Within GGA-PBEsol, tetragonal SrZrO3 (I4/mcm) is found to have a lattice constant a of 5.744 Å, a lattice constant c of 8.332 Å, a density of 5.481 g/cm³ and a mean distance to the nearest neighbour of 2.187 Å. In experiments on SrZrO3 (I4/mcm), a = 5.85, c = 8.295 Å (tetragonal, high-temperature form, above 900 C) and the density is 5.3 g/cm³ (tetragonal perovskite, 1173 K, theoretical density).

Na<sub>2</sub>ZnGeO<sub>4</sub> (C222<sub>1</sub>) was studied in GGA-PBEsol, where its lattice constant a equals 7.684 Å, its lattice constant b equals 7.729 Å, its lattice constant c equals 7.296 Å, its density equals 3.801 g/cm³ and its mean distance to the nearest neighbour equals 1.916 Å.

ordered Hg<sub>0.125</sub>Zn<sub>0.875</sub>Se<sub>0.125</sub>Te<sub>0.875</sub> (Pm) (-1% uniaxial deformation along [001]) was studied in r²SCAN, where its lattice constant a equals 7.494 Å, its lattice constant b equals 4.325 Å, its lattice constant c equals 14.06 Å, its density equals 5.941 g/cm³, its mean distance to the nearest neighbour equals 2.614 Å and its shortest distance from Te to its first shell of neighbours equals 2.618 Å.

Within GGA-PBE, Li2TaNbO6 (R-3) (at 4 GPa) is found to have a lattice constant a of 5.157 Å, a lattice constant c of 13.76 Å, a density of 6.033 g/cm³, a mean distance to the nearest neighbour of 1.970 Å, a shortest distance from O to its first shell of neighbours of 1.965 Å and a longest distance from O to its first shell of neighbours of 1.990 Å.

Within PBE+U, K<sub>2</sub>Mn<sub>3</sub>ZrF<sub>12</sub> (R-3m) is found to have a lattice constant a of 7.621 Å and a lattice constant c of 20.14 Å.

GdAgS<sub>2</sub> (R3m) (-3.6% (0001) biaxial strain) was studied in GGA-PBE, where its lattice constant a equals 4.263 Å, its lattice constant c equals 20.08 Å, its density equals 5.190 g/cm³, its mean distance to the nearest neighbour equals 2.537 Å, its shortest distance from Ag to its first shell of neighbours equals 2.472 Å and its longest distance from Ag to its first shell of neighbours equals 2.906 Å.

Within GGA-PBE, ordered GaAs<sub>0.25</sub>Sb<sub>0.75</sub> (Amm2) is found to have a lattice constant a of 4.319 Å, a lattice constant b of 8.635 Å, a lattice constant c of 12.21 Å, a density of 5.245 g/cm³ and a mean distance to the nearest neighbour of 2.598 Å.

Within r²SCAN, ordered Si<sub>0.5</sub>Ge<sub>0.5</sub> (Pmna) (-1% (001) biaxial strain) is found to have a lattice constant a of 3.886 Å, a lattice constant b of 7.772 Å, a lattice constant c of 5.585 Å, a density of 3.966 g/cm³, a mean distance to the nearest neighbour of 2.371 Å and a shortest distance from Si to its first shell of neighbours of 2.349 Å.

Within GGA-PBE, Ti2V3MoN6 (P3m1) is found to have a lattice constant a of 2.945 Å, a lattice constant c of 14.75 Å, a density of 6.421 g/cm³, a mean distance to the nearest neighbour of 2.080 Å, a shortest distance from V to its first shell of neighbours of 2.032 Å and a longest distance from V to its first shell of neighbours of 2.111 Å.

SrMn<sub>2</sub>As<sub>2</sub> (P-3m1) (+2% (0001) biaxial strain) was studied in GGA-PBEsol (remark: not the ground state), where its lattice constant a equals 4.041 Å, its lattice constant c equals 7.168 Å, its density equals 5.689 g/cm³, its mean distance to the nearest neighbour equals 2.518 Å, its shortest distance from Mn to its first shell of neighbours equals 2.375 Å and its longest distance from Mn to its first shell of neighbours equals 2.447 Å. Experimentally, SrMn2As2 (trigonal, corrugated honeycomb Mn layers, P-3m1) has a = 4.29, c = 7.24 Å (single crystal, 5 K, single-crystal neutron diffraction).

ScGe<sub>2</sub>SbTe<sub>5</sub> (P3m1) was studied in rev-vdW-DF2, where its lattice constant a equals 4.215 Å, its lattice constant c equals 17.05 Å, its density equals 6.015 g/cm³ and its mean distance to the nearest neighbour equals 2.932 Å.

Within PBE+D3(BJ), MoReS<sub>3</sub>Te (P3m1) (-0.5% (0001) biaxial strain) is found to have a lattice constant a of 3.160 Å, a lattice constant c of 12.72 Å, a density of 7.637 g/cm³, a mean distance to the nearest neighbour of 2.452 Å, a shortest distance from Re to its first shell of neighbours of 2.351 Å and a longest distance from Re to its first shell of neighbours of 2.351 Å.

Within GGA-PBEsol, HfSnO<sub>4</sub> (P-4m2) is found to have a lattice constant a of 3.558 Å, a lattice constant c of 5.299 Å, a density of 8.939 g/cm³ and a mean distance to the nearest neighbour of 2.038 Å.

Within PBE+D3(BJ), TiSn<sub>3</sub>S<sub>4</sub>Se<sub>4</sub> (P3m1) (+2% uniaxial deformation along [0001]) is found to have a lattice constant a of 3.674 Å, a lattice constant c of 24.08 Å, a density of 5.003 g/cm³, a mean distance to the nearest neighbour of 2.600 Å, a shortest distance from Sn to its first shell of neighbours of 2.583 Å and a longest distance from Sn to its first shell of neighbours of 2.686 Å.

Within r²SCAN, ordered Ti<sub>0.5</sub>Zr<sub>0.5</sub>S<sub>2</sub> (R-3m) (under 10 GPa pressure) is found to have a lattice constant a of 4.551 Å, a lattice constant c of 33.23 Å, a density of 4.469 g/cm³, a mean distance to the nearest neighbour of 2.448 Å and a mean distance from the S site to its first shell of neighbours of 2.822 Å.

ordered GaTe<sub>0.5</sub>Se<sub>0.5</sub> (P3m1) (under 4 GPa pressure) was studied in PBE+D3(BJ), where its lattice constant a equals 3.840 Å, its lattice constant c equals 30.86 Å, its density equals 5.832 g/cm³, its mean distance to the nearest neighbour equals 2.473 Å, its shortest distance from Ga to its first shell of neighbours equals 2.393 Å and its longest distance from Ga to its first shell of neighbours equals 2.603 Å.

Within GGA-PBEsol, Mg<sub>4</sub>MnO<sub>5</sub> (I4/mmm) (+1% (001) biaxial strain) is found to have a lattice constant a of 3.025 Å, a lattice constant c of 21.24 Å, a density of 3.969 g/cm³, a mean distance to the nearest neighbour of 2.097 Å, a shortest distance from Mn to its first shell of neighbours of 2.139 Å and a longest distance from Mn to its first shell of neighbours of 2.192 Å.

MgMnF4 (Cmmm) (+3% uniaxial strain along [010]) was studied in GGA-PBE, where its lattice constant a equals 6.851 Å, its lattice constant b equals 7.072 Å, its lattice constant c equals 3.177 Å, its density equals 3.350 g/cm³, its mean distance to the nearest neighbour equals 2.049 Å and its shortest distance from Mg to its first shell of neighbours equals 2.015 Å.

Within GGA-PBEsol, Pb<sub>2</sub>SnTiO<sub>6</sub> (P4mm) is found to have a lattice constant a of 3.992 Å, a lattice constant c of 8.174 Å, a density of 8.627 g/cm³, a mean distance to the nearest neighbour of 2.080 Å, a shortest distance from Sn to its first shell of neighbours of 2.003 Å and a longest distance from Sn to its first shell of neighbours of 2.251 Å.

CuIn<sub>2</sub> (P-3m1) (under 2 GPa pressure) was studied in GGA-PBEsol, where its lattice constant a equals 3.274 Å, its lattice constant c equals 6.282 Å, its density equals 8.346 g/cm³, its mean distance to the nearest neighbour equals 2.673 Å, its shortest distance from In to its first shell of neighbours equals 2.673 Å and its longest distance from In to its first shell of neighbours equals 2.673 Å.

Within GGA-PBE, antifluorite dilithium selenide is found to have a lattice constant a of 6.010 Å, a density of 2.841 g/cm³ and a mean distance to the nearest neighbour of 2.602 Å. As measured, it has a = 6.01 Å (cF12) and a density of 2.83 g/cm³ (fluorite, X-ray).

NiCuIn<sub>3</sub> (P3m1) (-0.5% uniaxial deformation along [1-100]) was studied in GGA-PBEsol, where its lattice constant a equals 4.422 Å, its lattice constant c equals 5.275 Å, its density equals 8.642 g/cm³, its mean distance to the nearest neighbour equals 2.625 Å, its shortest distance from Cu to its first shell of neighbours equals 2.630 Å and its longest distance from Cu to its first shell of neighbours equals 2.965 Å.

Within r²SCAN, cubic zinc telluride is found to have a lattice constant a of 6.112 Å, a density of 5.614 g/cm³ and a mean distance to the nearest neighbour of 2.647 Å. Measurements on it find a = 6.1 Å (bulk) and a density of 5.64 g/cm³ (300 K).

Ni<sub>3</sub>Sn<sub>4</sub> (C2/m) (-3% (100) biaxial strain) was studied in GGA-PBEsol, where its lattice constant a equals 12.42 Å, its lattice constant b equals 3.913 Å, its lattice constant c equals 5.032 Å, its density equals 9.093 g/cm³, its mean distance to the nearest neighbour equals 2.532 Å and its shortest distance from Ni to its first shell of neighbours equals 2.502 Å. In the lab, Ni3Sn4 (C2/m) shows a = 12.214, b = 4.06, c = 5.219 Å (diffraction, on the paper's own axes). In the lab, unstrained Ni3Sn4 (C2/m) shows a density of 8.64 g/cm³.